Calculated properties

Li₃PSe₄ (space group No. 215), with the lattice vectors of Li₃PS₄ by B1WC => computed band-gap energy 2.96 eV
ScIn₃S₆ (space group No. 146) by DFT (PBEsol) => total (electronic + ionic) dielectric constant 21.4
ordered InTe₀.₅S₀.₅ (space group No. 31), uniaxial [001] strain of +2.4% by DFT (LDA) => computed minimum direct band gap 0.942 eV
Cu2ZnSnS4 (space group I-4) by PBEsol+D3(BJ) => atomic volume 18.9 Å³/atom; vs experiment: volume 20.02 Å³/atom (293 K, diffraction)
zircon LuVO₄, (001) in-plane biaxial strain of +0.8% by hybrid DFT (HSE06) => minimum optical phonon frequency ω_min at the Γ point (imaginary modes negative) 104.0 cm^-1
RbTlSb₂S₄ (space group No. 5) by hybrid DFT (HSE06) (remark: doubtful: it relaxed to a cell whose proportions differ from the given one's by over 8%) => ΔEf -0.57 eV/atom
CeSeH (space group No. 194) by PBEsol+SOC => N(E) within ~0.2 eV of EF 2.202 states/eV per atom, maximum local spin moment 0.832 Bohr magnetons, magnitude of the largest atomic orbital magnetic moment 0.783 Bohr magnetons
CsK2Sb (space group Fm-3m) by DFT (PBEsol) => computed minimum direct band gap 1.047 eV; vs experiment: band gap 1.0 eV
Pd3Ga2B (space group Pmm2) by DFT (PBEsol) => K0 166 GPa
ordered Cd₀.₅Hg₀.₂₅Zn₀.₂₅Se (space group No. 8), (001) in-plane biaxial strain of +0.8% by hybrid DFT (HSE06) => minimum optical phonon frequency ω_min at the Γ point (imaginary modes negative) 30.23 cm^-1
TiV₂WN₄ (space group No. 156) by hybrid DFT (HSE06) => minimum optical phonon frequency ω_min at the Γ point (imaginary modes negative) 139.3 cm^-1
A15 Mo₃Al (space group No. 223) by MACE-MPA-0 (machine-learned potential) => ΔEf -0.24 eV/atom
Nb₄W (space group No. 87) by DFT (PBEsol) => minimum optical phonon frequency ω_min at the Γ point (imaginary modes negative) 146.8 cm^-1
Ba₂Ag₃P (space group No. 25) by DFT (PBEsol) => minimum optical phonon frequency ω_min at the Γ point (imaginary modes negative) 56.40 cm^-1, electron-phonon coupling strength λ 0.290, average distance an electron travels between collisions at 300 K 7.901 nm
KNa₂H₃ (space group No. 71) by DFT (LDA) => atomic volume 15.9 Å³/atom
K2NaOI (space group P4/mmm) by hybrid DFT (HSE06) => lattice parameter along the a axis 5.457 Å, unit cell dimension c 4.588 Å, D_calc 2.966 g/cc, mean nearest-neighbour distance 2.722 Å
Re₃Ga (space group No. 225), with the lattice vectors of Mn₃Ga by HISS => N(E) within ~0.2 eV of EF 0.734 states/eV per atom
CoPt4 (space group I4/m) by DFT (PBEsol) => N(E) within ~0.4 eV of EF 1.323 states/eV per atom, degree of spin polarisation around EF -24.94 %, maximum local spin moment 1.976 Bohr magnetons
Hf₂GaP (space group No. 63) by DFT (r2SCAN) => ΔEf -0.99 eV/atom
BeZn₂SeTeS (space group No. 8) by DFT (LDA) (remark: doubtful: it includes the strain energy of another functional's geometry) => energy of mixing ΔE_mix (reference states: BeZn₂SeTe₂ and BeZn₂SeS₂, both in space group P3m1) 19.67 meV per atom
K2CsOI (space group P4/mmm) by hybrid DFT (HSE06) => computed minimum direct band gap 1.626 eV
LaAlSeS (space group No. 6) by hybrid DFT (HSE06) => nearest-neighbor distance averaged over Se atoms 2.572 Å, nearest-neighbor distance averaged over S atoms 2.428 Å
HfPt (space group No. 129) by DFT (LDA) => N(E) within ~0.4 eV of EF 0.770 states/eV per atom
YScCS (space group No. 186) by DFT (LDA) => N(E) within ~0.2 eV of EF 0.074 states/eV per atom